With PBEsol, we obtain for Hf4Sn2SiGeO16 in P-4m2 (remark: doubtful: the cell and its end members may not have kept one structure) a mixing energy relative to Hf2SnSiO8 and Hf2SnGeO8 in the I-4m2 structure of 1.050 meV atom⁻¹.

Calculations on TlLi2NaTe3 in #123 with PBE (remark: doubtful: the cell and its end members may not have kept one structure) yield a mixing energy relative to Li3TlTe3 and Na3TlTe3 in the Pm-3m structure of 4.200 meV atom⁻¹.

With PBE, we obtain for NbTiGe2 in #65 a density of states N(E) averaged over approximately EF ± 0.2 eV of 0.519 states/eV per atom.

Calculations on the NiPd3(001) surface in #15 (film 6.6 angstroms in thickness) with r2SCAN yield a density of states N(E) averaged over approximately EF ± 0.2 eV of 0.983 states/eV per atom, a spin polarization near the Fermi level of -65.39 % and a highest spin magnetic moment among all atomic sites of 1.234 Bohr magnetons.

With PBE, we obtain for GaSc2N3 in #139 a calculated direct band gap of 0.484 eV.

With LDA, we obtain for the Si2CGe(100) surface in #31 (film 8.6 angstroms in thickness) a calculated energy gap of 0.36 eV.

Calculations on Li4ClF3 in #221 with AM05 (remark: doubtful: it includes the strain energy of another functional's geometry) yield a mixing energy relative to LiF and LiCl in the Fm-3m structure of 155.9 meV atom⁻¹.

With AM05, we obtain for the ordered InAs0.5Sb0.5(11-20) surface in #156 (film 8.9 angstroms in thickness) a calculated direct band gap of 0.984 eV. Measurements on InAs0.5Sb0.5 (alloy, zinc blende, F-43m) find a band gap of 0.11 eV (film, 5 K, magneto-infrared transmission).

Calculations on Sn2ZnO3 in #8 with PBE yield a volume per atom of 17.1 Å^3/atom.

Calculations on L12 Fe3Ge with PBEsol yield a magnetic moment of 1.57 μB per atom. In experiments on Fe3Ge (Pm-3m), the saturation moment per atom is 1.65 μB (cubic L1_2 (ε1), 0 K).

Calculations on the dhcp copper(0001) surface (film 6.3 angstroms in thickness) with PBE+D4 yield a vacuum work function of 4.71 eV. Experimentally, Cu (Fm-3m) has a work function of 4.65 eV (clean metal electrode).

Calculations on Ni6PdCoGe4Si4 in #8 with PET-OMat-S (machine-learned potential) yield an enthalpy of formation of -0.38 eV atom⁻¹.

With PBE, we obtain for Zn_Al in AlInScN3 in #9 (on 1 of 6 sublattice sites) an a-axis lattice constant of 10.33 Å, a unit-cell parameter b of 5.948 Å, a unit-cell edge length c of 5.320 Å, a mean dopant-site bond length (CN = 4) of 2.033 Å and a per-atom volume change ΔV/V0 of 0.871 %.

With PBEsol, we obtain for the NbZr2N3(10-10) surface in #164 (film 5.5 angstroms in thickness) a surface formation energy of 2.66 J/m2.

Calculations on the InAl2AsBi2(010) surface in #8 (film 4.5 angstroms in thickness) with PBEsol (remark: doubtful: it includes the strain energy of another functional's geometry) yield a surface formation energy of 0.43 J/m2.

Calculations on As substituting for Se (next to 4 Pb and 2 Sn) in PbSn4Se5 in I4/mmm (20% As) with PBE (remark: doubtful) yield a total spin magnetic moment of the cell of 0.110 Bohr magnetons and a highest spin magnetic moment among all atomic sites of 0.046 Bohr magnetons.

Calculations on the ordered CdSe0.5Te0.5(11-20) surface in #156 (film 6.6 angstroms in thickness) with PBEsol (remark: doubtful: it includes the strain energy of another functional's geometry) yield a surface formation energy of 0.26 J/m2.

With PBEsol, we obtain for Y_La in lanthanum in #139 (on 1 of 36 sublattice sites) a density of states N(E) averaged over approximately EF ± 0.4 eV of 1.613 states/eV per atom.

Calculations on In substituting for Pb in PbSnS3 in R3m (under +0.8% of biaxial strain in the (0001) plane (on the ordered crystal's own axes), 14.3% In) with rev-vdW-DF2 yield an a-axis lattice constant of 3.858 Å, a unit-cell edge length c of 29.33 Å, a mean dopant-site bond length (CN = 3) of 2.409 Å and a per-atom volume change ΔV/V0 of 3.103 %.

With HSE03, we obtain for pyrite-type tin dioxide a calculated direct band gap of 2.350 eV. Experiment gives SnO2 (P42/mnm) a band gap of 3.5 eV (approximate).

With MACE-MPA-0 (machine-learned potential), we obtain for N_O (site 2 of 3) in theta-alumina (on 1 of 18 sublattice sites) a ΔE_sub of 5.18 eV.

Calculations on the (11-20) surface of CdHgSe2 in P3m1 (8.7 Å film) with HSE06 yield an electron affinity (EA) of 4.23 eV.

Calculations on LaYNb2O8 in P2 with PBEsol yield a volume per atom of 12.8 Å^3/atom.

Calculations on SnIn in #67 with r2SCAN yield a volume per atom of 27.0 Å^3/atom.

Calculations on GeS2O6 in #14 with r2SCAN yield a CBM effective mass of 0.64 mₑ.

With LDA, we obtain for a 2D slab of Pt3Se4Te2 in #156 (number of layers: 1) a density of states N(E) averaged over approximately EF ± 0.2 eV of 0.278 states/eV per atom.

With PET-OMat-S (machine-learned potential), we obtain for Ga2AlIn3N6 in #157 a bulk modulus of 139 GPa.

Calculations on the NbTiO4(100) surface in #65 (film 13.4 angstroms in thickness) with r2SCAN (remark: doubtful: it includes the strain energy of another functional's geometry) yield a surface formation energy of 0.82 J/m2.

With RPBE, we obtain for HfZrTi3N5 in Imm2 a calculated energy gap of 0.00 eV.

Calculations on the ordered In0.6Al0.4As0.4Sb0.6(11-20) surface in #160 (film 6.7 angstroms in thickness) with PBE yield a calculated direct band gap of 0.467 eV.

With r2SCAN, we obtain for the (100) surface of Au5CuSn6 in C2/m (6.6 Å film) a vacuum work function of 4.57 eV.

With PBE, we obtain for AlIn2P3 in #164 a density of states N(E) averaged over approximately EF ± 0.2 eV of 0.480 states/eV per atom.